revPBE gives Sr$_{2}$ZnSn$_{2}$OS$_{6}$ (space group P$\bar{4}$2$_{1}$m) an atomic volume of 26 Å3/atom.

PBE0 gives orthorhombic lanthanum scandate (space group Pnma) (at the r2SCAN geometry) a theoretical VBM–CBM gap of 6.6 eV. As measured, LaScO3 (Pnma) has a band gap of 6.0 eV (onset of optical conductivity).

DFT (PBE) gives Li2TiGeO5 (space group P4/nmm) an atomic volume of 11 Å3/atom.

r2SCAN meta-GGA predicts that 1T-titanium disulfide has an a-axis length of 3.426 Å and a c-axis length of 5.964 Å. Measurements on TiS2 (P-3m1) find a = 3.41 Å (CdI2 type).

B3LYP predicts that alpha-iron tetraphosphide has a theoretical VBM–CBM gap of 2.3 eV. Experimentally, it has a band gap of 0.32 eV (monoclinic, 300 K, thermal gap, twice the resistivity activation energy, resistivity vs temperature).

r2SCAN meta-GGA gives wurtzite zinc sulfide an a-axis length of 3.807 Å and a c-axis length of 6.244 Å. Experiment gives it a = 3.814, c = 6.257 Å (wurtzite).

rVV10 predicts that Ca2CuO3 (space group Immm) has a shear modulus (isotropic average) of 62.5 GPa, an isotropic modulus of elasticity E of 159 GPa, a ν$_{iso}$ of 0.271, a C$_{11}$ of 178 GPa, a C$_{12}$ of 33.5 GPa and a C$_{13}$ of 46.6 GPa.

SCAN predicts that ErAu$_{2}$ (space group I4/mmm) has an a-axis length of 3.658 Å and a c-axis length of 8.850 Å. As measured, ErAu2 (I4/mmm) has a = 3.665, c = 8.932 Å (CaC2 type).

BLYP predicts that bismuth oxyselenide (space group I4/mmm) (remark: of the electrons alone, at long wavelengths) has a refractive index n of 3.56 and a linear birefringence of 0.502.

LAK gives Cs$_{2}$Hg$_{6}$S$_{7}$ (space group P4$_{2}$nm) an a-axis length of 14.419 Å and a c-axis length of 4.274 Å. In the lab, it shows a = 14.063, c = 4.189 Å (215 K, diffraction).

vdW-DF2 gives zinc-blende boron arsenide an atomic volume of 15 Å3/atom. In experiments on it, the volume is 13.63 Å³/atom (diffraction).

r2SCAN+D3 gives Fe2P-type Pt$_{2}$Ge an E$_{f}$ of -0.4 eV/atom.